Calculated properties

When a (1 0 0)-oriented tetragonal Co-Ni-Cu compound CoNiCu surface [I4mm, #107] (6.2 Å thin film) is calculated with GGA-PBEsol, the net magnetic moment μ is 0.79 Bohr magnetons per atom.
We ran r²SCAN on a neutral Sb vacancy (site 1 of 2) in Al2AsSb [Cm] (32-atom cell) and found that its total spin moment per cell is 1 μ_B and its maximum local spin moment is 0.128 μ_B.
We ran GGA-PBEsol on Pb4SSeTe2 [C2/m] and found that its ΔEf is -0.45 eV per atom.
We ran GGA-PBEsol on the (11-20) surface of MgCdTe2 [P3m1] (4.6 Å film) and found that its surface energy γ is 0.27 J/m2.
When orthorhombic Hf1 O6 Pb1 Ru1 Sr1 [Pmmm, #47] is calculated with GGA-PBE (remark: doubtful: the cell and its end members may not have kept one structure), the energy relative to the composition-weighted average of Sr2HfRuO6 and Pb2HfRuO6 in their P4/mmm forms is -1.077 meV/atom.
When P substituting for C (site 3 of 3) in GeSi8C3 [P3m1] (1 in 9) is calculated with GGA-PBEsol, the D(E) averaged from about 0.4 eV below to about 0.4 eV above EF is 0.223 states/eV per atom.
When a neutral magnesium vacancy defect in normal spinel MgIn2O4 (calculated in a cell of 28 atoms) is calculated with WC, the total spin moment per cell is 2 μ_B and the maximum local spin moment is 0.467 μ_B.
We ran rVV10 on neutral antisite selenium on the molybdenum sublattice in trigonal Mo1 S2 Se2 W1 [P3m1, #156] (referenced to the elemental phases, 24 atoms per supercell, biaxial ε∥ = -1.5% in (0001)) and found that its E_f is 5.92 eV.
We ran PET-MAD-S 1.6+D3(BJ) (machine-learned potential) on a (10-10)-oriented hexagonal ZnS surface (13.1 Å thin film) and found that its surface energy γ is 0.66 J/m2.
We ran GGA-PBEsol on a (1 1 0)-oriented L10 NiPt surface [P4/mmm, #123] (5.7 Å thin film) and found that its surface energy γ is 2.48 J/m2.
When orthorhombic Al1 B2 N2 P1 [Imm2, #44] is calculated with GGA-PBEsol, the D(E) averaged from about 0.4 eV below to about 0.4 eV above EF is 0.181 states/eV per atom.
We ran GGA-PBE on the (0 0 1) surface of monoclinic cobalt platinum silicide (CoPtSi2) [P21, #4] (4.8 Å thin film) and found that its average nearest-neighbor distance is 2.348 Å, its film thickness t from the outermost nuclear positions is 2.882 Å and its shortest interatomic distance is 2.311 Å.
When the (11-20) surface of CdSnPAs [R3m] (4.2 Å film) is calculated with GGA-PBEsol, the electron affinity (EA) is 4.20 eV.
We ran r2SCAN+D3(BJ) on the (10-10) surface of SiSn [P63mc] (11.0 Å film, hydrogen-capped) and found that its valence band maximum below the vacuum level is 4.56 eV.
When a neutral sulfur vacancy defect in trigonal Ga4 S1 Se3 [P3m1, #156] (32-atom cell, chemical potentials of the pure elements) is calculated with r2SCAN+D3(BJ), the E_f is 3.68 eV.
We ran PBE+D3(BJ) on nitrogen substituting for sulfur (site 2 of 3) in trigonal S3 Se5 W4 [P3m1, #156] (substitution level 1/9) and found that its energy of substitution is 1.71 eV.
When the (1 0 0) surface of orthorhombic barium palladium oxide (Ba2PdO3) [Immm, #71] (3.9 Å thin film) is calculated with GGA-PBE, the surface energy γ is 0.56 J/m2.
When a nanosheet of monoclinic Cl6 Ge1 Zn1 [C2, #5] (1-layer-thick film) is calculated with PBEsol+D3, the valence band maximum below the vacuum level is 7.45 eV.
We ran GGA-PBE on a (11-20)-oriented trigonal B1 In1 N1 P1 surface [P3m1, #156] (6.8 Å thin film) and found that its average nearest-neighbor distance is 1.756 Å, its film thickness t from the outermost nuclear positions is 5.241 Å and its shortest interatomic distance is 1.391 Å.
When SnGeSi2O8 [C2] is calculated with GGA-PBEsol, the harmonic mean of the directional hole effective masses is 3.249 mₑ and the energy relative to the composition-weighted average of GeSiO4 and SnSiO4 in their C2221 forms is 0.570 meV/atom.
We ran GGA-PBE on the (1 0 0) surface of orthorhombic iridium platinum silicide (IrPtSi2) [Pmn21, #31] (3.5 Å thin film) and found that its work function Φ is 4.63 eV.
We ran PBE+D3(BJ) on a sheet of In2SeS [R3m] (2 layers) and found that its electron affinity (EA) is 4.57 eV.
When the (1 1 0) surface of orthorhombic titanium sulfide (TiS2) [Pca21, #29] (12.7 Å thin film) is calculated with PET-MAD-S 1.6 (machine-learned potential), the surface energy γ is 0.34 J/m2.
When GaTe0.5Se0.5 (alloy, monoclinic, C2/m) is measured, the band gap is 1.8 eV (nanostructure, photoluminescence). We ran PBE+D3+SOC on a nanosheet of trigonal Ga2 Se1 Te1 [P3m1, #156] (1-layer-thick film) and found that its calculated lowest direct bandgap is 0.947 eV.